Computed values

With r2SCAN+rVV10, we obtain for KAgCu₂Cl₄ in I222 an average volume per atom of 23.3 Å3/atom.
With r²SCAN, we obtain for molybdenum mononitride (MoN) in Cmce an average volume per atom of 10.1 Å3/atom. Experimentally, MoN (P63mc) has a volume of 10.01 Å³/atom (diffraction).
With r²SCAN, we obtain for LaIr₄B₄ in P4₂/n an average volume per atom of 13.1 Å3/atom. Experiment gives it a volume of 12.99 Å³/atom (diffraction).
Calculations on LuPtGa in P-62m with r²SCAN yield an average volume per atom of 18.6 Å3/atom.
With r²SCAN, we obtain for Y₂Co₉Ni₆Cu₂ in P6₃/mmc an average volume per atom of 12.5 Å3/atom.
Calculations on Cs₂NaAcCl₆ in Fm-3m with r2SCAN0 yield an average volume per atom of 34.8 Å3/atom.
With r²SCAN, we obtain for Ag(BF₄)F in C2/c an average volume per atom of 14.4 Å3/atom. Experimentally, Ag(BF4)F (P4/n) has a volume of 12.86 Å³/atom (diffraction).
With r²SCAN, we obtain for BaLuAcHfO6 in R3 an average volume per atom of 15.0 Å3/atom.
With r²SCAN, we obtain for Na(NH₃)NH₂ in Pmn2₁ an average volume per atom of 9.0 Å3/atom.
With r²SCAN, we obtain for LiBeSb in P6₃mc an average volume per atom of 16.9 Å3/atom. Measurements on it find a volume of 16.78 Å³/atom (diffraction).
Calculations on LaCo6 in C2/m with GGA-PBE yield an average volume per atom of 15.5 Å3/atom.
Calculations on Ta2O3 in R-3 (no spin) with GGA-PBE yield an average volume per atom of 13.9 Å3/atom.
Calculations on Pb₂SnF₆ in C2/c with r²SCAN yield an average volume per atom of 18.2 Å3/atom.
With r²SCAN, we obtain for YCuSb₂ in P4/nmm (no spin) an average volume per atom of 22.9 Å3/atom.
Calculations on ScAl in Cmcm with r²SCAN yield an average volume per atom of 19.7 Å3/atom.
With r2SCAN+rVV10, we obtain for GaOF in Pmmn an average volume per atom of 10.6 Å3/atom.
With r²SCAN, we obtain for SrNiSi3 in I4mm an average volume per atom of 17.0 Å3/atom.
Calculations on PrBeAl₂ in Cmcm with r²SCAN yield an average volume per atom of 19.3 Å3/atom.
With r2SCAN+rVV10, we obtain for CsMgAlSb₂ in P3m1 (no spin) an average volume per atom of 33.6 Å3/atom.
Calculations on LuIn₃ in Pm-3m with GGA-PBE yield an average volume per atom of 24.5 Å3/atom. In experiments on it, the volume is 23.59 Å³/atom (diffraction).
Calculations on CaSO4 in I41/amd with HSE06 yield an average volume per atom of 12.6 Å3/atom. Experimentally, CaSO4 (Cmcm) has a volume of 12.73 Å³/atom (diffraction).
With r²SCAN, we obtain for FeRhIr in P4mm an average volume per atom of 13.4 Å3/atom.
With r²SCAN, we obtain for SbAsO3 in P21/c an average volume per atom of 16.9 Å3/atom. When it is measured, the volume is 16.33 Å³/atom (diffraction).
With r²SCAN, we obtain for Cs₂LiAuF₆ in P4/mmm an average volume per atom of 17.2 Å3/atom.
Calculations on MgZrN₂ in Fd-3m with GGA-PBE yield an average volume per atom of 11.7 Å3/atom.
With HSEsol, we obtain for Na₃Tm₅Ag₂Te₁₀ in P-3m1 an average volume per atom of 28.9 Å3/atom.
Calculations on MnNi₆AlH in F-43m with r²SCAN yield an average volume per atom of 10.1 Å3/atom.
With r²SCAN, we obtain for In₂GaAlO₆ in P-6m2 an average volume per atom of 11.2 Å3/atom.
Calculations on CaCu₃Co₄O₁₂ in Im-3 with r2SCAN+U yield an average volume per atom of 8.9 Å3/atom.
Calculations on Cs2HgTe in Fm-3m with r²SCAN yield an average volume per atom of 45.5 Å3/atom.
Calculations on Sr₂MnP₂ in P4/nmm with r²SCAN yield an average volume per atom of 26.4 Å3/atom.
Calculations on LiAlSi₂O₆ in I-4 with r2SCAN+D4 yield an average volume per atom of 12.0 Å3/atom. Experimentally, LiAlSi2O6 (C2/c) has a volume of 9.73 Å³/atom (293 K, diffraction).